Simulation summary

- cassiterite (O2Sn), (001) surface, 8.0 Å thick film: HSE06@PBE computed Eg^dir 2.228 eV; vs experimental value: bulk O2Sn (rutile, P42/mnm): band gap = 3.5 eV
- CTa (110) (F-43m), 10.1 Å thick film: PBEsol (remark: doubtful: it includes the strain energy of another functional's geometry) surface energy σ 2.6 J m-2; vs experimental value: CTa (phase not stated): mean surface energy = 1.29 J/m² (1373 K)
- BiCu (P63/mmc), neutral Bi antisite on the Cu site (Bi(Cu)), periodic cell with 32 atoms: PBE D(E) averaged from about 0.4 eV below to about 0.4 eV above EF 0.449 states/eV per atom
- CoFe, slab model of the (001) surface, thickness ≈ 8 Å, indexed as {110} in the underlying cubic cell, Mn substituted for the outermost Fe: PBEsol (remark: doubtful) D(E) averaged from about 0.2 eV below to about 0.2 eV above EF 1.783 states/eV per atom
- GeSb2Se2Te2 (R3m), sheet, 1 layer: r²SCAN+rVV10 formation enthalpy -0.1 eV atom⁻¹
- SSeTe2Zn4 (Cm): PBE volume 25 Å³ per atom
- FeCoNi (I4mm): PET-OMat-S (machine-learned potential) elastic constant C44 83.90 GPa, polycrystalline Poisson's ratio ν (Hill average) 0.351, longitudinal wave velocity of the polycrystalline aggregate 5.323 km/s, shear sound speed (polycrystalline) 2.547 km/s, elastic-constant Debye temperature TD 382.1 K; vs experimental value: FeCoNi (alloy, Fm-3m): Poisson's ratio = 0.34 (isotropic average from single-crystal sound velocities)
- InLiN4NbTa (F222): PBEsol volume 11 Å³ per atom
- CdZnW2O8 (P2): HSE03 computed max. energy gap near EF 3.933 eV, computed HOMO-LUMO energy gap ΔEHL 3.933 eV
- MgMn2O4 (Fddd), Sn-for-Mn substitution (Sn(Mn)), 1 in every 8 substituted: PBEsol unit-cell parameter a 8.142 Å, lattice parameter b 8.264 Å, unit-cell edge length c 9.178 Å, average bond length at the dopant site (4 nearest neighbors) 2.065 Å, volume change per atom 2.830 %
- Br2Pb (Cmce): r²SCAN+rVV10 volume 36 Å³ per atom; vs experimental value: Br2Pb (Pnma): volume = 30.34 Å³/atom (diffraction)
- MgCd3SSe3 (R3m), (11-20) surface, 6.4 Å film: RPBE valence band maximum below the vacuum level 5.7 eV
- Se2V (P-3m1): vdW-DF-cx net magnetization 0.0 μ_B/atom
- BaSrO2 (P4/mmm): r2SCAN (remark: doubtful: it includes the strain energy of another functional's geometry) ΔH_mix relative to BaO (Fm-3m) and SrO (Fm-3m) 60.81 meV per atom
- MoSe4Ti (P-6m2), As-for-Se substitution (As(Se)) (next to 3 Mo), 6.25% As doping: GFN1-xTB (tight binding) D(E) averaged from about 0.4 eV below to about 0.4 eV above EF 0.761 states/eV per atom
- AuNa2 (I4/mcm), W-for-Na substitution (W(Na)), 1 in every 16 substituted: LDA unit-cell parameter a 6.997 Å, unit-cell edge length c 5.469 Å, average bond length at the dopant site (15 nearest neighbors) 3.294 Å, volume change per atom -3.705 %